{"compound": "tetragonal Li2SnGeS4", "space_group": "I-42m", "method": "G0W0 with spin-orbit coupling", "theoretical energy gap [eV]": 2.5}
{"compound": "3R-copper indium oxide", "method": "the Bethe-Salpeter equation (on r2SCAN's bands)", "Eb^BSE (lowest singlet exciton) [eV]": 0.275, "E(S1) − E(T1) [meV]": 43.7}
{"compound": "NbVO2Br4", "space_group": "C2", "method": "r2SCAN+rVV10", "formation energy per atom [eV/atom]": -1.7}
{"compound": "tetragonal Zr-Ni-Pt compound ZrNi2Pt", "space_group": "I4/mmm", "method": "r²SCAN", "formation energy per atom [eV/atom]": -0.6}
{"compound": "Y2Mo3Sn4", "space_group": "Immm", "method": "r²SCAN", "cell volume per atom [Å³/atom]": 23}
{"compound": "trigonal AlPaTiO6 (aluminum protactinium titanium oxide)", "space_group": "P312", "method": "HSE06", "theoretical energy gap [eV]": 4.5}
{"compound": "monoclinic CaPbSb2Br4", "space_group": "P21/m", "method": "r2SCAN+rVV10", "ρ [g/cm³]": 4.91, "formation energy with respect to competing phases [meV/atom]": 47, "cohesive energy Ec [eV/atom]": 3.31}
{"compound": "PtAlO2", "space_group": "R-3m", "method": "r²SCAN", "ρ [g/cm³]": 10.17, "formation energy with respect to competing phases [meV/atom]": -9, "cohesive energy Ec [eV/atom]": 5.94, "D(EF) [per eV per atom]": 0.12}
{"compound": "tetragonal Hf3Si2 (hafnium silicide)", "space_group": "P4/mbm", "method": "r2SCAN, from the optical spectrum", "plasma frequency ωp of the free electrons [eV]": 3.58}
{"compound": "tetragonal NaAlSiS4", "space_group": "I-4", "method": "r²SCAN", "high-frequency dielectric constant ε∞": 3.95, "frequency of the lowest-lying optic mode at the zone centre [1/cm]": 90, "ω_max(Γ) with LO–TO splitting [1/cm]": 578}
{"compound": "rhombohedral Bi2Te3 (bismuth telluride)", "space_group": "R3m", "method": "rev-vdW-DF2", "net magnetic moment μ [Bohr magnetons per atom]": 0.0}
{"compound": "tetragonal Ca2GeH2", "space_group": "I4/mmm", "method": "r2SCAN+rVV10", "formation energy per atom [eV/atom]": -0.6}
{"compound": "RbZnAlP2", "space_group": "I-4m2", "method": "r²SCAN", "cell volume per atom [Å³/atom]": 23}
{"compound": "zinc-blende InP", "space_group": "F-43m", "method": "r2SCAN+rVV10 with independent particles and G0W0's gap, at long wavelengths", "independent-particle birefringence Δn in the long-wavelength limit": 0.000, "long-wavelength refractive index (IPA)": 3.01, "measured": "refractive index 3.45 (at the band-gap energy)"}
{"compound": "monoclinic Ca5Sb2As6", "space_group": "C2/m", "method": "r²SCAN", "formation energy per atom [eV/atom]": -1.0}
{"compound": "tetragonal germanium disulfide", "space_group": "I-42d", "method": "HSE06", "theoretical energy gap [eV]": 3.6, "measured": "GeS2 (phase not stated): band gap 3.4 eV"}
{"compound": "tetragonal Rb-Pd-Bi compound RbPd2Bi2", "space_group": "I4/mmm", "method": "r²SCAN", "cell volume per atom [Å³/atom]": 29}
{"compound": "tetragonal Sc-Rh-In compound ScRh2In", "space_group": "P4/mmm", "method": "r²SCAN", "formation energy per atom [eV/atom]": -0.8}
{"compound": "tetragonal ZnInPS", "space_group": "P-421m", "method": "a calculation of effective masses (r2SCAN on HSE06's structure, without spin-orbit coupling)", "avg. mh* [m_e]": 0.52, "conduction-band density of states effective mass [m_e]": 0.13, "minimum directional electron effective mass [m_e]": 0.14, "electron effective mass in the heaviest direction [m_e]": 0.14, "splitting between the lowest and next conduction bands at the conduction band minimum [eV]": 1.10, "density of states effective mass of holes mdh [m_e]": 1.74}
{"compound": "tetragonal inverse spinel zinc germanate", "method": "r2SCAN, averaged at 300 K", "avg. mh* [m_e]": 2.19}
{"compound": "tetragonal GaB2P3O12", "space_group": "I-4", "method": "r²SCAN", "net magnetic moment μ [Bohr magnetons per atom]": 0.0}
{"compound": "tetragonal Li-Al compound LiAl7", "space_group": "P4/mmm", "method": "r²SCAN", "r2SCAN square-wire resistivity ρ (w = 8 nm, T = 300 K) [micro-ohm cm]": 7.0}
{"compound": "LiCePd6", "space_group": "Fm-3m", "method": "anisotropic Eliashberg theory in PBEsol", "Tc (aniso. Eliashberg) [K]": 0.0}
{"compound": "tetragonal SrScHO2", "space_group": "P4/mbm", "method": "r²SCAN", "net magnetic moment μ [Bohr magnetons per atom]": 0.0}
{"compound": "Na4ZrTi4O12", "space_group": "P-3", "method": "HSE06", "theoretical energy gap [eV]": 4.8}
{"compound": "orthorhombic Au2S (gold(I) sulfide)", "space_group": "Pbcm", "method": "r2SCAN+rVV10", "cell volume per atom [Å³/atom]": 23, "measured": "Au2S (Pn-3m): volume 21.09 Å³/atom (diffraction)"}
{"compound": "L12 MgAg3", "space_group": "Pm-3m", "method": "GGA-PBEsol", "square-wire resistivity ρ (w = 8 nm, T = 300 K) [micro-ohm cm]": 12.6}
{"compound": "NiTh2N3", "space_group": "Immm", "method": "r²SCAN", "theoretical energy gap [eV]": 0.0}
{"compound": "monoclinic Ag3O4 (silver(II,III) oxide)", "space_group": "P21/c", "system": "wavelength: 555, thickness: 200", "method": "r2SCAN, from the optical spectrum", "plasma frequency ωp of the free electrons [eV]": 1.82}
{"compound": "BaZnB2O5", "space_group": "C2", "method": "r²SCAN", "dh [pC/N]": 1.3, "minimum principal piezoelectric strain coefficient for a field along the polar axis [pC/N]": -3.6, "max. piezoelectric shear coefficient d_shear [pC/N]": 10.9, "maximum thickness-shear mode (TSM) coupling k² [%]": 3.3}
{"compound": "Rb2K2MgP2", "space_group": "R-3m", "method": "HSE06", "theoretical minimum direct band gap [eV]": 1.25}
{"compound": "trigonal K-Li-Pb compound K2LiPb6", "space_group": "P-3m1", "method": "isotropic Eliashberg theory in PBEsol", "isotropic Eliashberg Tc [K]": 0.7}